DFT results

| compound | symmetry | system | experiment | functional | remark | result |
|---|---|---|---|---|---|---|
| NaAg2Cl3 | I4/mmm, #139 | - | - | MS-PBEl | - | computed band gap 1.78 eV |
| CrRh5 (10-10) surface | P-62m, #189 | 8.0 Å thick layer | - | optB88-vdW | - | electronic DOS in a window of about ±0.2 eV centered on the Fermi energy 1.612 states/eV per atom |
| MgCd3S2Se2 (11-20) surface | R3m, #160 | 10.5 Å thick layer | - | hybrid DFT (HSE06) | - | computed minimum direct energy gap 2.499 eV |
| CoPt8 (110) surface | I4/mmm, #139 | 11.7 Å thick layer | - | hybrid DFT (HSE06) | - | magnetic moment 0.58 μB/atom |
| HZn2BO4 | P21, #4 | neutral O vacancy (V_O) (site 4 of 4), 32-atom supercell | - | DFT (r2SCAN) | - | average outward displacement of the defect's nearest neighbors -0.141 Å; largest displacement magnitude among host-lattice atoms 0.511 Å |
| monteponite (CdO) | - | - | - | DFT (LDA) | - | electronic DOS in a window of about ±0.4 eV centered on the Fermi energy 0.285 states/eV per atom |
| trigonal Na3InCl6 (0001) surface | - | 6.2 Å thick layer | - | HSE12s | doubtful: it includes the strain energy of another functional's geometry | surface energy 0.15 J/m^2 |
| K4HClBr2 | P2/m, #10 | - | - | r2SCANh | - | computed band gap 4.86 eV |
| In8Ge2Sb4SeS | Amm2 | - | - | AM05 | doubtful: it includes the strain energy of another functional's geometry | E_form -0.14 eV per atom |
| hP16-WB3 | P63/mmc, #194 | neutral N interstitial (N_i), 48-site supercell, μ_B at the B-rich limit | - | DFT (r2SCAN) | - | ΔEf 4.46 eV |
| CaNi4O8 | R-3m | Sb substituting for Ni (site 1 of 2), 25% Sb | - | DFT (r2SCAN) | - | electronic DOS in a window of about ±0.4 eV centered on the Fermi energy 0.067 states/eV per atom; spin polarization near EF 99.73 %; M_tot per cell 3 μB; largest on-site spin moment 0.866 μB |
| Co6BSi2 | P-62m, #189 | neutral Si vacancy (V_Si), 27-atom supercell | - | hybrid DFT (HSE06) | - | electronic DOS in a window of about ±0.4 eV centered on the Fermi energy 0.171 states/eV per atom; spin polarization near EF -3.72 %; M_tot per cell 26.99 μB; largest on-site spin moment 1.796 μB |
| Nb5VIrAu | Pmm2, #25 | - | - | DFT (LDA) | doubtful: it includes the strain energy of another functional's geometry | E_form -0.23 eV per atom |
| PtPd8Sn2 (001) surface | Immm, #71 | 17.8 Å thick layer | - | hybrid DFT (HSE06) | - | computed band gap 0.00 eV |
| PtGaSi | P4/nmm | neutral Ga-on-Si antisite, 24-atom cell | - | MS-B86bl | - | electronic DOS in a window of about ±0.4 eV centered on the Fermi energy 0.342 states/eV per atom |
| NaO3 | Imm2, #44 | - | volume = 13.33 Å³/atom (diffraction) | DFT-PBEsol | - | V/N 12.7 Å³/atom |
| moissanite-6H (SiC) | - | - | band gap = 3.0 eV (6H, indirect) | r2SCAN+D3(BJ) | - | computed largest spacing between adjacent energy levels near the Fermi level 2.386 eV; computed HOMO-LUMO energy gap ΔEHL 2.386 eV |
| MgZn3SSe3 | P3m1 | (11-20) surface, 4.0 Å film | - | DFT-PBEsol | - | electron affinity (EA) 3.30 eV |
| Hf4ZrAl | P-6, #174 | - | - | PET-OMAD-S (machine-learned potential) | - | V/N 20.8 Å³/atom |
| 1T-TiS2 | - | Br atom occupying a S lattice site (Br_S), 25% Br doping | - | rVV10 | - | electronic DOS in a window of about ±0.4 eV centered on the Fermi energy 0.689 states/eV per atom |
| Pd4Cu3As | I4/mmm | neutral Cu vacancy (next to 4 As, 2 Cu and 8 Pd), 32-atom cell, from the pure elements | - | DFT (r2SCAN) | - | ΔEf 0.15 eV |
| RbAgC2 | P4/mmm, #123 | - | - | DFT (r2SCAN) | - | a 4.497 Å; unit-cell parameter c 5.294 Å |
| K2NaSbO4 | I-4, #82 | neutral K vacancy (V_K) (site 2 of 2), pure-element reservoirs, 32-atom supercell | - | MACE-MPA-0+D3(BJ) (machine-learned potential) | - | ΔEf 3.28 eV |
| HfMoO4 | I41/amd, #141 | Sb atom occupying a Mo lattice site (Sb_Mo), 1/4 substitution | - | DFT-PBEsol | - | substitution energy 1.49 eV |